With r2SCAN, we obtain for orthorhombic MnPt₃O₆ (space group Cmmm) a volume of 11.4 Å^3/atom.

Calculations on NiNb4S8 (space group P63/mmc) with r2SCAN yield a volume of 17.9 Å^3/atom.

Calculations on a chemically disordered alloy of Sc₁.₈In₀.₂Ge₂O₇ (space group C2/m) with r2SCAN yield a volume of 12.5 Å^3/atom.

Calculations on tetragonal EuPd₂P₂ (space group I4/mmm) with r2SCAN yield a volume of 17.1 Å^3/atom.

With r²SCAN+rVV10, we obtain for ramanite-(Rb) (RbB₅O₆(OH)₄·2H₂O) a volume of 10.7 Å^3/atom.

Calculations on a chemically disordered alloy of Gd₀.₈₇₅Bi₀.₁₂₅VO₄ (space group I4₁/amd) with r2SCAN yield a volume of 13.8 Å^3/atom.

With r²SCAN+U, we obtain for a chemically disordered alloy of La₂NiPt₀.₂₅Ti₀.₇₅O₆ (space group P2₁/c) a volume of 12.3 Å^3/atom.

Calculations on a random alloy of Mo0.857W0.143Se2 (space group R3m) with r²SCAN+rVV10 yield a volume of 20.7 Å^3/atom.

With r²SCAN+U, we obtain for a chemically disordered alloy of Ni₀.₅Fe₀.₅MoO₄ (space group P2/c) (remark: The cell didn't keep the structure that is given, since the atoms of one kind of site moved 0.09 Å together, so its values are those of a distorted form) a volume of 10.9 Å^3/atom.

With r²SCAN+rVV10, we obtain for monoclinic Ta₂Te₂Se (space group C2/m) a volume of 24.9 Å^3/atom.

With r2SCAN, we obtain for a chemically disordered alloy of Zr₀.₉₃₈Ni₀.₀₆₂O₂ (space group P2₁/c) a volume of 11.7 Å^3/atom.

Calculations on a chemically disordered alloy of Zr₅Si₁.₅Ga₁.₅ (space group P6₃/mcm) with r2SCAN yield a volume of 19.8 Å^3/atom.

With r2SCAN, we obtain for orthorhombic BaV₂O₆ (space group C222) a volume of 15.8 Å^3/atom.

Calculations on monoclinic Ba₆RhN (space group C2/m) with r²SCAN+rVV10 yield a volume of 43.6 Å^3/atom.

Calculations on a chemically disordered alloy of MgTe₀.₇₅Se₀.₂₅ (space group P6₃mc) with r²SCAN+rVV10 yield a volume of 31.4 Å^3/atom.

With r²SCAN+rVV10, we obtain for a chemically disordered alloy of Sb₁.₉₁₇Rh₀.₀₈₃Te₃ (space group R3̄m) a volume of 32.5 Å^3/atom.

With r²SCAN+U, we obtain for a random alloy of LaV0.75Rh0.25O3 (space group P21/c) a volume of 12.2 Å^3/atom.

With r2SCAN, we obtain for a chemically disordered alloy of Ti₀.₅Cr₀.₅Rh₃ (space group Pm3̄m) a volume of 13.8 Å^3/atom.

Calculations on GaP3O9 (space group P21/c) with r2SCAN yield a volume of 14.5 Å^3/atom.

With r²SCAN+rVV10, we obtain for a chemically disordered alloy of ZnSnSb₀.₂₀₈P₁.₇₉₂ (space group I4̄2d) a volume of 23.1 Å^3/atom.

With r2SCAN, we obtain for tetragonal BaMg₂Si₂ (space group I4/mmm) a volume of 23.9 Å^3/atom. Experiment gives BaMg2Si2 (I4/mmm) a volume of 23.98 Å³/atom (diffraction).

Calculations on trigonal SrMg₂As₂ (space group P3̄m1) with r²SCAN+rVV10 yield a volume of 24.8 Å^3/atom.

Calculations on hexagonal perovskite Ba₅Ta₄O₁₅ with r2SCAN yield a volume of 14.4 Å^3/atom. Measurements on Ba5Ta4O15 (P-3m1) find a volume of 14.23 Å³/atom (diffraction).

Calculations on a chemically disordered alloy of Cd₀.₃₇₅Zn₀.₆₂₅GeAs₂ (space group I4̄2d) with r²SCAN+rVV10 yield a volume of 23.2 Å^3/atom.